potassium tantalum oxide K3TaO8 [I-42m, tetragonal], -1.6% biaxial strain in the (001) plane | r2SCAN | V/N 14.7 A^3/atom
lead tin oxide PbSnO2 [P4mm, tetragonal], -2% uniaxial strain along [001] | PBE+D3 | V/N 19.5 A^3/atom
barium iron tantalum oxide Ba2FeTaO6 [P4/mmm, tetragonal] | MACE-MPA-0 (machine-learned potential) (remark: not the ground state) | V/N 13.9 A^3/atom
In4C2Ge [R3m, rhombohedral] | LDA | V/N 19.6 A^3/atom
B3 AlP, +1.6% biaxial strain in the (001) plane | PET-OMat-S (machine-learned potential) | V/N 21.2 A^3/atom
Sc3BAlN5 [Cm, monoclinic] | PET-OMAD-S (machine-learned potential) | V/N 10.3 A^3/atom
Co-Al compound CoAl [P213, cubic], +0.5% uniaxial strain along [001] | SevenNet-l3i5 (machine-learned potential) | V/N 12.3 A^3/atom
Mg2B2O5 [P-1, triclinic] | SevenNet-l3i5+D3(BJ) (machine-learned potential) | V/N 9.6 A^3/atom; vs measured: volume = 9.57 Å³/atom (diffraction)
Co-Ni-Al compound CoNi5Al6 [P2/m, monoclinic], -1.6% biaxial strain in the (001) plane | MACE-MPA-0 (machine-learned potential) | V/N 11.8 A^3/atom
W3Mn3B4 [Amm2], +3% uniaxial strain along [001] | PBEsol | V/N 10.1 A^3/atom
WSSe [P3m1, trigonal] | PBE+D3(BJ) | V/N 18.6 A^3/atom
Pd-Au-Ag compound Pd2AuAg [C2/m, monoclinic], at 15 GPa | vdW-DF-cx | V/N 14.7 A^3/atom
calcium manganese oxide Ca3MnO4 [P4/mmm, tetragonal] | r²SCAN+rVV10 (remark: not the ground state) | V/N 12.9 A^3/atom
Fe-Co-Pt-Ni compound Fe5Co2Pt2Ni [P4/mmm, tetragonal] | PET-OMat-S (machine-learned potential) | V/N 12.5 A^3/atom
tetragonal PbTiO3 [P4mm, tetragonal], +0.5% uniaxial strain along [001] | PBEsol | V/N 12.7 A^3/atom; vs measured: unstrained PbTiO3 (P4mm): volume = 12.68 Å³/atom (298 K, diffraction)
SrMn2O3 [Cmmm] | PBEsol | V/N 13.0 A^3/atom
AlB3N4 [Imm2], at 1.5 GPa | rev-vdW-DF2 | V/N 9.7 A^3/atom
Fe-Co-Ni compound Fe2CoNi [P4/mmm, tetragonal], -0.5% uniaxial strain along [001] | LDA | V/N 10.6 A^3/atom
thortveitite-type In2Ge2O7 | PET-OMat-S (machine-learned potential) | V/N 13.5 A^3/atom; vs measured: volume = 12.73 Å³/atom (300 K, diffraction)
indium gallium aluminum phosphide InGaAlP3 [P3m1, trigonal], -2.25% uniaxial strain along [1-100] | GFN1-xTB (tight binding) | V/N 22.9 A^3/atom
cubic CaZrO3 [Pm-3m] | r2SCAN | V/N 13.9 A^3/atom; vs measured: volume = 12.99 Å³/atom (diffraction)
Zn3SeTe2 [Cmc21, orthorhombic], +1.5% biaxial strain in the (001) plane | Stillinger-Weber (force field) | V/N 26.9 A^3/atom
cobalt zinc chromium oxide Co3ZnCr2O8 [C2, monoclinic] | PBE+U | V/N 10.7 A^3/atom
AuBiTe2O8 [P2, monoclinic] | SevenNet-0 (machine-learned potential) (remark: doubtful: it relaxed to a cell whose proportions differ from the given one's by over 8%) | V/N 14.5 A^3/atom
Cd5Zn2SSe6 [R3m, rhombohedral], +1.5% biaxial strain in the (10-10) plane | MACE-MPA-0 (machine-learned potential) | V/N 28.1 A^3/atom
K2PbO3 [Cmcm] | AM05 | V/N 19.1 A^3/atom; vs measured: K2PbO3 (P63/mcm): volume = 15.87 Å³/atom (diffraction)
cadmium lead sulfide Cd3PbS4 [Pm-3m, cubic] | PET-OMAD-S (machine-learned potential) | V/N 21.2 A^3/atom
GeF2 [Pnma, orthorhombic], +1.5% biaxial strain in the (001) plane | PBE+D3(BJ) | V/N 16.7 A^3/atom; vs measured: unstrained GeF2 (P212121): volume = 16.73 Å³/atom (diffraction)
scandium aluminum oxide Sc3AlO6 [Cm, monoclinic] | PBEsol | V/N 11.2 A^3/atom
gold indium selenide AuInSe2 [P3m1, trigonal] | SevenNet-l3i5 (machine-learned potential) | V/N 29.5 A^3/atom
titanium nickel silicide TiNiSi2 [P4/mmm, tetragonal], +1% biaxial strain in the (001) plane | PBEsol | V/N 12.6 A^3/atom
Pt2Pd2GeSn [Pmmm] | SevenNet-l3i5 (machine-learned potential) | V/N 18.4 A^3/atom